Ba2C2Br (C2/c) by DFT-LDA (remark: doubtful: it includes the strain energy of another functional's geometry) -> heat of formation -0.74 eV/atom
CsRbH2Br2Cl2 (C2) by r²SCAN -> heat of formation -1.36 eV/atom
Nb4NiAs (P4/mcc) by GGA-PBEsol -> heat of formation -0.33 eV/atom
V12GaCoRh2 (Fm-3) by GGA-PBEsol -> heat of formation -0.27 eV/atom
Sn4P7N (R3) by MACE-MPA-0 (machine-learned potential) -> heat of formation 0.07 eV/atom
Cd2STe (I-42d) by SevenNet-l3i5 (machine-learned potential) -> heat of formation -0.54 eV/atom
Sn3As2S6 (P-3) by GGA-PBEsol -> heat of formation -0.28 eV/atom
K2NaPb2Cl8 (P-1) by r²SCAN -> heat of formation -1.60 eV/atom
Sc8Fe2InGa5 (I4/mmm) by PET-OMat-S (machine-learned potential) -> heat of formation -0.47 eV/atom
12H-CdI2 (P-3m1) by rev-vdW-DF2 -> heat of formation -0.87 eV/atom [measured: CdI2 (CdI2 type, P-3m1): formation enthalpy = -203 kJ/mol]
MgY3Pd2CuAl2 (Amm2) by vdW-DF-C09 (remark: doubtful: it includes the strain energy of another functional's geometry) -> heat of formation -0.68 eV/atom
TiCr3Te8 (R-3m), 2D form, 1 layer by PET-OMat-S (machine-learned potential) (remark: doubtful: it includes the strain energy of another functional's geometry) -> heat of formation -0.32 eV/atom
ScMo2Al4 (I4/mmm) by HSE -> heat of formation -0.42 eV/atom
Co2AlGa3 (Pn-3m) by GGA-PBEsol -> heat of formation -0.22 eV/atom
C54 TiSi2 (Fddd) by DFT-LDA (remark: doubtful: it includes the strain energy of another functional's geometry) -> heat of formation -0.66 eV/atom [measured: formation enthalpy = -170.9 kJ/mol (powder, high-temperature calorimetry)]
Ta2Ti3NbW8Cr2 (Pm) by PET-OMat-S (machine-learned potential) -> heat of formation 0.02 eV/atom
In5AlAs6 (R3) by PET-OMAD-S (machine-learned potential) -> heat of formation -0.23 eV/atom
Cs2CdGeSO3 (P1) by GGA-PBEsol -> heat of formation -1.41 eV/atom
LaZr2Sn (Cmcm) by TM (remark: doubtful: it includes the strain energy of another functional's geometry) -> heat of formation -0.51 eV/atom
V4SbSe8 (F-43m) by r²SCAN -> heat of formation -0.79 eV/atom
Y5Ga2Ge2 (Cm) by MACE-MPA-0 (machine-learned potential) -> heat of formation -0.74 eV/atom
chalcopyrite CuGaTe2 (I-42d) by r²SCAN -> heat of formation -0.35 eV/atom [measured: formation enthalpy = -168.2 kJ/mol]
Cd2GeSiP4 (I-4) by BEEF-vdW -> heat of formation -0.15 eV/atom
NbWTe4 (Cm) by PET-OMat-S (machine-learned potential) (remark: doubtful: it includes the strain energy of another functional's geometry) -> heat of formation -0.27 eV/atom